{"formula": "Ni6Be3Si2", "sg": "R-3m", "case": "compare: mixture", "xc": "GGA-PBEsol", "volume calculated with the PBEsol functional [Å³ per atom]": 9.62, "energy of formation ΔEf (GGA-PBEsol) [eV atom⁻¹]": -0.536}
{"formula": "RbScSiO4", "sg": "I-4", "case": "compare: mixture", "xc": "GGA-PBEsol", "volume calculated with the PBEsol functional [Å³ per atom]": 18.79, "energy of formation ΔEf (GGA-PBEsol) [eV atom⁻¹]": -2.927}
{"formula": "Y3Pd4Si4", "sg": "Immm", "case": "compare: mixture", "xc": "GGA-PBEsol", "volume calculated with the PBEsol functional [Å³ per atom]": 17.35, "energy of formation ΔEf (GGA-PBEsol) [eV atom⁻¹]": -1.027}
{"formula": "Tl2SiTeO6", "sg": "P-31c", "case": "compare: mixture", "xc": "GGA-PBEsol", "volume calculated with the PBEsol functional [Å³ per atom]": 16.60, "energy of formation ΔEf (GGA-PBEsol) [eV atom⁻¹]": -1.501}
{"formula": "La2SbAs", "sg": "R-3m", "case": "compare: mixture", "xc": "GGA-PBEsol", "volume calculated with the PBEsol functional [Å³ per atom]": 30.94, "energy of formation ΔEf (GGA-PBEsol) [eV atom⁻¹]": -1.383}
{"formula": "LiBiSe2", "sg": "P-3m1", "case": "compare: structure", "xc": "GGA-PBEsol", "volume calculated with the PBEsol functional [Å³ per atom]": 23.63, "energy of formation ΔEf (GGA-PBEsol) [eV atom⁻¹]": -0.708}
{"formula": "Ce3Si2B12", "sg": "Cmmm", "case": "compare: elements", "xc": "GGA-PBEsol", "volume calculated with the PBEsol functional [Å³ per atom]": 11.35, "energy of formation ΔEf (GGA-PBEsol) [eV atom⁻¹]": -0.530, "maximum atomic moment m_max at the PBEsol level [μ_B]": 0.28}
{"formula": "potassium tetrabromoplatinate", "sg": "P4/mmm", "case": "compare: mixture", "xc": "GGA-PBEsol", "volume calculated with the PBEsol functional [Å³ per atom]": 33.11, "energy of formation ΔEf (GGA-PBEsol) [eV atom⁻¹]": -1.109, "observed": "formation enthalpy -915 kJ/mol (298 K)"}
{"formula": "germanium difluoride", "sg": "P212121", "case": "compare: mixture", "xc": "GGA-PBEsol", "volume calculated with the PBEsol functional [Å³ per atom]": 16.34, "energy of formation ΔEf (GGA-PBEsol) [eV atom⁻¹]": -2.065, "observed": "volume 16.73 Å³/atom (diffraction), formation enthalpy -157.3 kcal/mol (single crystal, 298 K, fluorine bomb calorimetry)"}
{"formula": "ZrPd2Zn", "sg": "Fm-3m", "case": "compare: structure", "xc": "GGA-PBEsol", "volume calculated with the PBEsol functional [Å³ per atom]": 15.96, "energy of formation ΔEf (GGA-PBEsol) [eV atom⁻¹]": -0.658}
{"formula": "LuCrO3", "sg": "Pnma", "case": "compare: elements", "xc": "GGA-PBEsol", "volume calculated with the PBEsol functional [Å³ per atom]": 10.39, "energy of formation ΔEf (GGA-PBEsol) [eV atom⁻¹]": -2.832, "maximum atomic moment m_max at the PBEsol level [μ_B]": 2.19}
{"formula": "LaCo3Ni2", "sg": "P6/mmm", "case": "compare: mixture", "xc": "GGA-PBEsol", "volume calculated with the PBEsol functional [Å³ per atom]": 13.78, "energy of formation ΔEf (GGA-PBEsol) [eV atom⁻¹]": -0.084, "maximum atomic moment m_max at the PBEsol level [μ_B]": 1.47}
{"formula": "Li4SbS2Br3", "sg": "P21/m", "case": "compare: mixture", "xc": "GGA-PBEsol", "volume calculated with the PBEsol functional [Å³ per atom]": 20.12, "energy of formation ΔEf (GGA-PBEsol) [eV atom⁻¹]": -1.202}
{"formula": "WMoO6", "sg": "Pmc21", "case": "compare: mixture", "xc": "GGA-PBEsol", "volume calculated with the PBEsol functional [Å³ per atom]": 13.74, "energy of formation ΔEf (GGA-PBEsol) [eV atom⁻¹]": -2.026}
{"formula": "Ta2NiSi2", "sg": "Immm", "case": "compare: mixture", "xc": "GGA-PBEsol", "volume calculated with the PBEsol functional [Å³ per atom]": 13.83, "energy of formation ΔEf (GGA-PBEsol) [eV atom⁻¹]": -0.727}
{"formula": "MgCoIO6", "sg": "P312", "case": "compare: mixture", "xc": "GGA-PBEsol", "volume calculated with the PBEsol functional [Å³ per atom]": 10.58, "energy of formation ΔEf (GGA-PBEsol) [eV atom⁻¹]": -1.158}